Within r2SCAN, monoclinic YMn3Ga9 (space group C2/m, No. 12) (+1.5% uniaxial strain along [001]) is found to have a calculated bandgap of 0.00 eV.
rhombohedral Cr3Mo3Sn2 (space group R-3, No. 148) was studied in SevenNet-l3i5 (machine-learned potential), where its c44 equals 43.65 GPa, its νH equals 0.397, its vL (polycrystal) equals 5.271 km/s, its isotropic aggregate VS equals 2.177 km/s and its Debye temperature ΘD from the average sound velocity equals 295.4 K.
tetragonal Co6SiSb (space group P4/mmm, No. 123) was studied in PBEsol, where its density of electronic states g(E) within roughly 0.2 eV on either side of the Fermi level equals 1.414 states/eV per atom, its degree of spin polarisation around EF equals -34.01 %, its largest single-site spin moment (m_max) equals 0.588 μB, its magnetocrystalline anisotropy K per atom (K > 0 for an easy axis) equals 0.016 meV atom⁻¹, its magnetocrystalline anisotropy energy density (positive for an easy axis) equals 0.226 MJ/m³ and its orbital magnetic moment of the most magnetic element equals 0.015 μB.
monoclinic Sn3SSe5 (space group Cm, No. 8) was studied in HSE06, where its calculated smallest valence-to-conduction band gap at the same k-point equals 1.456 eV. Experiment gives Sn3SSe5 (alloy, P-3m1) an optical gap of 1.41 eV (300 K, piezoreflectance).
Within r2SCAN, TaCoNi2Al4 (space group P4/mmm) is found to have a density of electronic states g(E) within roughly 0.2 eV on either side of the Fermi level of 0.371 states/eV per atom, a degree of spin polarisation around EF of -12.28 % and a largest single-site spin moment (m_max) of 1.321 μB.
Within mBEEF, orthorhombic Ti5In (space group Cmmm, No. 65) (+1.5% uniaxial strain along [010], other dimensions held) is found to have a density of electronic states g(E) within roughly 0.2 eV on either side of the Fermi level of 1.329 states/eV per atom.
Au5NiAs (space group P4/mmm) was studied in HISS (remark: doubtful: it relaxed to a cell whose proportions differ from the given one's by over 8%), where its calculated bandgap equals 0.00 eV.
rhombohedral Ru3Sn4 (space group R-3m, No. 166) was studied in PBEsol, where its enthalpy of formation equals -0.11 eV atom⁻¹.
Within r2SCAN, Ru3Pt2Ni (space group C2/m) is found to have a lattice parameter along the a axis of 11.62 angstrom, a b-axis lattice constant of 2.700 angstrom, a cell length c of 5.360 angstrom, a density of 15.23 g/cm³, an average distance from each atom to its closest neighbor of 2.615 angstrom and a β (conventional cell) of 102.8 deg.
cobaltite (cobalt arsenide sulfide) was studied in HSEsol, where its calculated smallest valence-to-conduction band gap at the same k-point equals 2.033 eV.
tetragonal Pd2CuSn (space group P4/mmm, No. 123) was studied in HSE06, where its density of electronic states g(E) within roughly 0.2 eV on either side of the Fermi level equals 0.419 states/eV per atom.
Within PBEsol, Ru2CoNiAl4 (space group P4mm) (on the lattice of Ru2PtNiAl4) is found to have a c33 of 289.5 GPa, a c44 of 102.2 GPa, a νH of 0.253, a vL (polycrystal) of 6.381 km/s, an isotropic aggregate VS of 3.670 km/s and a Debye temperature ΘD from the average sound velocity of 514.8 K.